Simulation summary

| formula | space group | system | theory | remark | result | measured |
|---|---|---|---|---|---|---|
| chromium phosphide Cr$_3$P | I$\bar{4}$, #82 | u: 4.5, j: 0.7, double counting: fixed, bands: r2scan, kelvin: 600 | r²SCAN+DMFT at 600 K with U = 4.5 eV, J = 0.7 eV and a fixed double counting, paramagnetic | - | DMFT gap in the paramagnetic phase 0.0 eV; m*/m$_{band}$ (DMFT) 1.29; DMFT Sommerfeld coefficient per mole of formula units 9.3 mJ/(mol K²); largest dynamically screened local magnetic moment along a single axis in the paramagnetic phase (DMFT) 0.23 μ_B; maximum instantaneous local moment along a single axis (DMFT) 1.96 μ_B | - |
| Nd2MgZnAs2O2 | P-4m2 | (101) surface | r²SCAN+rVV10 | - | surface energy σ 1.1 J/m2 | - |
| LuNiGa | Pnma | - | r2SCAN meta-GGA | - | modulus of rigidity (G) 36 GPa; Young's modulus 99 GPa | - |
| Mg-Pt compound MgPt$_7$ | Fm$\bar{3}$m, #225 | - | r2SCAN meta-GGA | - | scattering efficiency S of the strongest band at Raman shifts above 50 cm⁻¹ 0.0 10⁻⁹ per cm and steradian; differential Raman cross-section per unit volume summed over all non-LO lines above 50 cm⁻¹ 0.0 10⁻⁹ per cm and steradian; maximum phonon frequency ω$_{max}$ at the Gamma point (no NAC) 269 cm-1 | - |
| scandium iridium oxide Sc$_3$IrO | Cmcm, #63 | - | r2SCAN meta-GGA | - | volume per atom 16 A^3/atom | - |
| zirconium manganese silicide ZrMn$_4$Si$_2$ | P4$_2$/mnm, #136 | - | r2SCAN meta-GGA | - | largest atom-resolved magnetic moment 2.83 μ_B; volume magnetization μ$_{0M}$ 0.00 T; absolute DOS spin polarization at E$_F$ 0.00 %; energetic preference for ferromagnetism over the lowest-lying alternative ordering -202 meV per magnetic atom | - |
| Mg$_2$CoH$_5$ (dimagnesium cobalt pentahydride) | I4mm, #107 | - | HSE06 hybrid DFT | - | theoretical minimum vertical gap between the valence and conduction bands 2.66 eV | - |
| γ-P3N5 | Imm2 | - | r2SCAN meta-GGA | - | D$_{calc}$ 3.61 g cm⁻³; E$_{hull}$ (compound itself excluded from the hull) 88 meV per atom; atomization energy per atom 4.60 eV per atom | density = 3.65 g/cm³ (γ) |
| YV6Sn4Sb2 | P6/mmm | no spin | r2SCAN meta-GGA | - | compression modulus 131 GPa | - |
| RbTbO2 | R-3m | - | HSE06, on r²SCAN+rVV10's cells | 4f levels left out | dE_g/dP (HSE06) 9.4 meV per GPa; derivative of the HSE06 energy gap with respect to ln V -0.85 eV | - |
| Ca3(BO3)As | P63/mmc | - | r2SCAN meta-GGA | - | D$_{calc}$ 3.12 g cm⁻³; E$_{hull}$ (compound itself excluded from the hull) -28 meV per atom; atomization energy per atom 5.61 eV per atom | - |
| CsSb5Te8 | C2/m | - | r²SCAN+rVV10 | - | volume per atom 36 A^3/atom | - |
| YSe2S | Cmcm | - | HSE06+D3 | - | net spin moment 0.0 Bohr magnetons per atom | - |
| Na$_3$BrCl$_2$ | P$\bar{3}$m1, #164 | - | diffusion Monte Carlo on cohesion (with LDA's fixed nodes, against r²SCAN) | - | DMC correction to E$_{coh}$ 0.07 eV per atom | - |
| barium platinum silicide BaPt$_3$Si | P4mm, #99 | (001)-oriented surface | r2SCAN meta-GGA | - | surface energy σ 1.2 J/m2 | - |
| BeSO4 | I-4 | - | r2SCAN meta-GGA | - | D$_{calc}$ 2.50 g cm⁻³; E$_{hull}$ (compound itself excluded from the hull) -185 meV per atom; atomization energy per atom 5.00 eV per atom | density = 2.44 g/cm³ (298 K) |
| strontium copper selenide SrCu$_2$Se$_2$ | P$\bar{3}$m1, #164 | - | derived from r²SCAN and from AFQMC on cohesion (with the RPA's size correction) | - | E$_{coh}$/V (AFQMC) 0.1804 eV/Å³ | - |
| RbLiCdO2 | C2/m | - | HSE06 hybrid DFT | - | theoretical minimum vertical gap between the valence and conduction bands 2.86 eV | - |
| rock-salt CaSe | Fm-3m | - | r²SCAN+rVV10 | - | net spin moment 0.0 Bohr magnetons per atom | - |
| gallium titanium nitride GaTi$_4$N$_3$ | P6$_3$/mmc, #194 | - | r2SCAN meta-GGA | - | net spin moment 0.0 Bohr magnetons per atom | - |
| double perovskite ZnSr$_2$TeO$_6$ | I4/m, #87 | - | r²SCAN+U | - | theoretical band-gap energy 2.4 eV | ZnSr2TeO6 (C2/m): band gap = 4.14 eV (powder, 298 K, diffuse reflectance) |
| Li-Au-Bi compound LiAu$_2$Bi | Cmcm, #63 | - | r²SCAN+rVV10 | - | net spin moment 0.0 Bohr magnetons per atom | - |
| hafnium molybdenum antimonide HfMoSb$_4$ | Cm, #8 | - | HSEsol | - | −ΔE$_{rxn}$ for O$_2$ uptake 9.62 eV per molecule | - |
| titanium tantalum carbide TiTa$_2$C$_2$ | C2/c, #15 | (10$\bar{1}$)-oriented surface | r2SCAN meta-GGA | - | surface energy σ 2.1 J/m2 | - |
| yttrium germanide YGe$_3$ | Cmcm, #63 | - | r2SCAN meta-GGA | - | E$_f$ -0.5 eV per atom | - |
| zirconium nickel silicide ZrNiSi$_2$ | Cmcm, #63 | (110)-oriented surface, treated as non-magnetic | r2SCAN meta-GGA | - | surface energy σ 1.8 J/m2 | - |
| LaMn4Si2 | P42/mnm | - | r2SCAN meta-GGA | - | compression modulus 80 GPa | - |
| ZnIn$_2$O$_4$ (zinc indate) | Imma, #74 | - | r2SCAN meta-GGA | - | compression modulus 164 GPa | - |
| bismuth iron gallium oxide Bi$_2$FeGaO$_6$ | P1, #1 | - | r2SCAN meta-GGA | - | largest atom-resolved magnetic moment 3.65 μ_B; volume magnetization μ$_{0M}$ 0.00 T; energetic preference for ferromagnetism over the lowest-lying alternative ordering -105 meV per magnetic atom | - |
| AlSiO3(OH) | P21/c | - | r²SCAN+rVV10 | - | D$_{calc}$ 3.75 g cm⁻³; E$_{hull}$ (compound itself excluded from the hull) 44 meV per atom; atomization energy per atom 5.91 eV per atom | density = 3.84 g/cm³ (phase Egg) |
| beta-NaFeO2-type magnesium silicon nitride | - | - | r2SCAN meta-GGA | - | D$_{calc}$ 3.15 g cm⁻³; E$_{hull}$ (compound itself excluded from the hull) -183 meV per atom; atomization energy per atom 5.36 eV per atom | density = 3140 kg/m³, or 3.14 g/cm³ (ceramic, 300 K) |
| cesium palladium rhodium selenide Cs$_2$Pd$_2$RhSe$_4$ | Fmmm, #69 | - | HSE06 hybrid DFT | - | volume per atom 30 A^3/atom | - |